Computed values

| formula | symmetry | system | theory | remark | result | lab value |
|---|---|---|---|---|---|---|
| hexagonal BHf6SiSn | P-6 | - | DFT (PBEsol) | - | energy of formation -0.55 eV per atom | - |
| wurtzite SeZn | - | - | DFT (PBE) | - | hole mass (harmonic mean over directions) 0.265 m_e | SeZn (zincblende, F-43m): hole mass 0.6 m_e (300 K) |
| tetragonal In3N6Sc2Y | P4mm | P4mm ordered phase, 40% dissimilar pairs | HSE06 hybrid DFT | - | calculated band gap 1.58 eV | - |
| orthorhombic H2Yb | - | -1% [100] uniaxial strain | DFT (PBEsol) | - | lattice constant c 6.568 Å; density 9.115 g/cm³; mean distance to the nearest neighbour 2.232 Å; shortest distance from Yb to its first shell of neighbours 2.171 Å; longest distance from Yb to its first shell of neighbours 2.494 Å; mean transverse strain 0.176 % | H2Yb (Pnma): a = 5.871, b = 3.561, c = 6.763 Å (diffraction, on the paper's own axes); unstrained H2Yb (orthorhombic, Pnma): density 8.09 g/cm³ |
| trigonal HgMgO2 | P3m1 | - | PET-OMat-S (machine-learned potential) | - | shear modulus (Hill average) 29.80 GPa; Young's modulus (Hill average) 80.49 GPa; elastic constant C11 118.2 GPa; elastic constant C12 70.66 GPa; elastic constant C13 59.16 GPa; elastic constant C33 211.5 GPa | - |
| HfZr3S8 | Amm2 | - | PBE0@PBE | - | calculated band gap 2.56 eV | - |
| fluorite-type H2La | - | - | DFT (PBE) | - | density of states within about 0.2 eV of the Fermi level 0.315 states/eV per atom; mean Fermi velocity 5.157 10⁵ m/s | - |
| trigonal Fe2MnPd | P3m1 | +2% biaxial strain in (0001), no Poisson relaxation | DFT (PBEsol) | not the ground state; doubtful | mean distance to the nearest neighbour 2.448 Å; shortest distance from Mn to its first shell of neighbours 2.341 Å; longest distance from Mn to its first shell of neighbours 2.631 Å | - |
| rhombohedral CrO6V3 | R3 | - | PET-OMat-S (machine-learned potential) | - | lowest optical phonon at the zone centre (negative if imaginary) 218.3 cm⁻¹ | - |
| CoMnCS | Pmn21 | - | MACE-MPA-0 (machine-learned potential) | doubtful: it relaxed to a cell whose proportions differ from the given one's by over 8% | lowest optical phonon at the zone centre (negative if imaginary) 34.53 cm⁻¹ | - |
| hexagonal MoN | P63/mmc | - | RPBE | - | density of states within about 0.2 eV of the Fermi level 0.377 states/eV per atom | - |
| monoclinic AlN4WZr2 | Cm | - | r2SCAN meta-GGA | - | density 8.400 g/cm³; mean distance to the nearest neighbour 2.085 Å; lattice constant a 11.84 Å; lattice constant b 2.998 Å; lattice constant c 5.312 Å; β of the conventional cell 109.5 ° | - |
| SiGe | Cm | -0.8% uniaxial strain along [010] | GFN1-xTB (tight binding) | - | energy relative to the unstrained cell 0.521 meV/atom; uniaxial stress, positive in tension -0.908 GPa | - |
| monoclinic GeO3Zn | C2/c | - | PET-OMat-S (machine-learned potential) | - | volume 12.5 Å³ per atom | - |
| tetragonal AlBN2 | P-4m2 | +3.6% [100]/[001] shear strain | DFT-LDA | without LO-TO splitting | top optical phonon 965 cm⁻¹ | - |
| GaAlWO6 | P-421m | - | DFT (PBE) | - | hole mass (harmonic mean over directions) 1.743 m_e; shear modulus (Hill average) 112.0 GPa; Young's modulus (Hill average) 284.2 GPa; elastic constant C11 280.9 GPa; elastic constant C12 167.6 GPa | - |
| monoclinic Ge2HfO8Zr | C2/m | - | MACE-MPA-0 (machine-learned potential) | - | energy of formation -2.62 eV per atom | - |
| HfZrO4 | P-4m2 | -1.6% uniaxial strain along [001] | SevenNet-l3i5 (machine-learned potential) | - | volume 11.4 Å³ per atom | - |
| orthorhombic Ge4Mo3Si4V | Imm2 | -1.2% biaxial strain parallel to (001) | DFT (PBE) | - | volume 14.1 Å³ per atom | - |
| tetragonal Mg2SSe | P4/mmm | -1.5% [110] uniaxial strain | DFT (PBEsol) | - | volume 18.6 Å³ per atom | - |
| hexagonal S4WZr | P-6m2 | - | vdW-DF | - | volume 21.8 Å³ per atom | - |
| orthorhombic CdMgO4Zn2 | Imm2 | - | revPBE | doubtful: it includes the strain energy of another functional's geometry | energy relative to the P4/mmm order -5.061 meV/atom | - |
| orthorhombic GeO4Si | C2221 | under uniaxial strain of +2% in the [001] direction, other dimensions fixed | PET-OMat-S (machine-learned potential) | - | energy relative to the unstrained cell 0.754 meV/atom; uniaxial stress, positive in tension 0.825 GPa | - |
| NaZnP | P4/nmm | - | HSEsol | - | calculated band gap 1.75 eV | - |